Computed values

According to DFT (r2SCAN), CuMnP2O8 (P2_1/m, no. 11) has a volume of 10.7 Å³/atom.
According to DFT (r2SCAN), a random alloy of Sc0.733Hf0.267Ru (Pm-3m) has a volume of 16.4 Å³/atom.
According to r²SCAN+rVV10, TaIrTe4 (tantalum iridium telluride) (Cm, no. 8) has a volume of 26.8 Å³/atom.
According to DFT (r2SCAN), Ti2Sr2O5 (Imma, no. 74) has a volume of 13.5 Å³/atom.
At the r²SCAN+rVV10 level, CuLaCa (I4mm, no. 107) shows a volume of 28.7 Å³/atom.
As measured, YFeO3 (Pnma) has a volume of 11.19 Å³/atom (diffraction). According to r²SCAN+U, orthorhombic yttrium orthoferrite has a volume of 11.3 Å³/atom.
At the DFT (r2SCAN) level, a random solid solution of Zr0.95Ti0.05O2 (P2_1/c, no. 14) shows a volume of 11.7 Å³/atom.
At the r²SCAN+U level, BaV6O11 (Cmcm) shows a volume of 10.9 Å³/atom.
According to DFT (r2SCAN), Sc4AsS3 (I4/mmm, no. 139) has a volume of 18.4 Å³/atom.
According to DFT (r2SCAN), a random solid solution of (Ga0.9375Y0.0625)2Se3 (Cc, no. 9) has a volume of 25.8 Å³/atom.
According to r²SCAN+rVV10, SnCoBa (P4/nmm, no. 129) has a volume of 28.0 Å³/atom.
According to DFT (r2SCAN), a random solid solution of YV0.5As0.5O4 (I4_1/amd, no. 141) has a volume of 13.2 Å³/atom.
Experiment gives As2Se3 (P21/c) a volume of 25.93 Å³/atom (diffraction). At the r²SCAN+rVV10 level, monoclinic arsenic triselenide shows a volume of 26.1 Å³/atom.
According to DFT (r2SCAN), a random alloy of La0.25Sr0.75Rh2Ge2 (I4/mmm) has a volume of 18.9 Å³/atom.
Experiment gives RuSb (Pnma) a volume of 18.15 Å³/atom (diffraction). At the DFT (r2SCAN) level, RuSb (Pnma, no. 62) shows a volume of 18.5 Å³/atom.
At the DFT (r2SCAN) level, a random solid solution of Pt0.5Pd0.5S (P4_2/m, no. 84) shows a volume of 17.3 Å³/atom.
According to DFT (r2SCAN), a random solid solution of DyCo0.75Ru0.25Si (Pnma, no. 62) has a volume of 16.8 Å³/atom.
At the DFT (r2SCAN) level, a random alloy of ScMg0.233Al0.767 (Pm-3m) shows a volume of 20.0 Å³/atom.
At the DFT (r2SCAN) level, a random alloy of Ti2.5Sc2.5Ge4 (Pnma) shows a volume of 17.8 Å³/atom.
Experimentally, NaNbCl6 (P21/c) has a volume of 26.04 Å³/atom (diffraction). At the r²SCAN+rVV10 level, NaNbCl6 (sodium hexachloroniobate) (P2_1/c, no. 14) shows a volume of 25.1 Å³/atom.
According to DFT (r2SCAN), a random solid solution of YMg0.5Au0.5 (Pm-3m, no. 221) has a volume of 25.0 Å³/atom.
According to DFT (r2SCAN), a random alloy of Sc5Si2.25Ga0.75 (P63/mcm) has a volume of 20.0 Å³/atom.
At the DFT (r2SCAN) level, Zn2Ge2As3P (C2, no. 5) shows a volume of 21.8 Å³/atom.
According to DFT (r2SCAN), MnCuTeO6 (P4_2nm, no. 102) has a volume of 10.3 Å³/atom.
Experiment gives Nb3Te4 (P63/m) a volume of 25.69 Å³/atom (diffraction). According to r²SCAN+rVV10, Nb3Te4 (P6_3/m, no. 176) has a volume of 26.0 Å³/atom.
In experiments on MnCo2Si (Fm-3m), the volume is 11.09 Å³/atom (diffraction). At the DFT (r2SCAN) level, Heusler MnCo2Si shows a volume of 10.9 Å³/atom.
According to r²SCAN+rVV10, a random solid solution of Sn0.257Sr0.743Te (Fm-3m, no. 225) has a volume of 35.9 Å³/atom.
At the DFT (r2SCAN) level, a random solid solution of Ag3Sn0.25Sb0.75 (Pmmn, no. 59) shows a volume of 19.3 Å³/atom.
When CaTe2O5 (P21/c) is measured, the volume is 16.87 Å³/atom (293 K, diffraction). According to DFT (r2SCAN), CaTe2O5 (P2_1/c, no. 14) has a volume of 17.1 Å³/atom.
At the r²SCAN+rVV10 level, a random solid solution of InGaSe (In fraction 0.75) (P6_3/mmc, no. 194) shows a volume of 28.3 Å³/atom.
According to r²SCAN+rVV10, Cs2ZrB2O6 (R-3m, no. 166) has a volume of 15.3 Å³/atom.
At the DFT (r2SCAN) level, Ba3Bi2O7 (I4/mmm) shows a volume of 17.7 Å³/atom.